Formula & Space group & Case & Theory & Remark & ΔHf [eV atom⁻¹] & expt. \\
\hline
Cs₂PbSnBr₄Cl₂ & I4/mmm, no. 139 & - & PET-MAD-S 1.6 (machine-learned potential) & - & -1.6 & - \\
MoSSe & Cm, no. 8 & - & vdW-DF & doubtful: it includes the strain energy of another functional's geometry & -0.7 & - \\
HfSnSe₂S₂ & P1, no. 1 & - & DFT (LDA) & doubtful: it includes the strain energy of another functional's geometry & -0.9 & - \\
Sn₂SiGeO₈ & Pmmm, no. 47 & - & MACE-MPA-0 (machine-learned potential) & - & -1.9 & - \\
PbGe₂ & P6̄m2, no. 187 & - & rSCAN & doubtful: it includes the strain energy of another functional's geometry & 0.2 & - \\
Ti₂NbMoSi₈ & C222, no. 21 & - & PET-OMat-S (machine-learned potential) & - & -0.5 & - \\
Sc₄Pd₃PtSb₄ & P4̄3m, no. 215 & - & MACE-MPA-0 (machine-learned potential) & - & -1.1 & - \\
HfNbTa₄Si₁₂ & I222, no. 23 & - & DFT (r2SCAN) & - & -0.5 & - \\
2H-TaS₂ & P6₃/mmc, no. 194 & - & MACE-MPA-0 (machine-learned potential) & doubtful: it includes the strain energy of another functional's geometry & -1.0 & formation enthalpy -354 kJ/mol (powder, Kubaschewski's thermochemical tables) \\
Ge2NI & Pmn21 & - & rev-vdW-DF2 & - & 0.1 & - \\
cubic AlP & - & - & PET-OMat-S (machine-learned potential) & - & -0.6 & formation enthalpy -166.5 kJ/mol (single crystal, 298 K) \\
Pt₄Si₃Ge & Pm, no. 6 & - & r²SCAN+SOC & doubtful: it includes the strain energy of another functional's geometry & -0.6 & - \\
ZrRuSi & P-62m & - & PW91 & doubtful: it includes the strain energy of another functional's geometry & -0.9 & - \\
Zr₃Si₃N₈ & Pm, no. 6 & - & DFT (PBE) & - & -1.1 & - \\
Sb4Se3Te3 & Pm & sheet, 1 layer & PBE+D3(BJ) & - & -0.1 & - \\
Si₅C₃Ge₂ & Imm2, no. 44 & - & PET-OMat-S (machine-learned potential) & - & 0.2 & - \\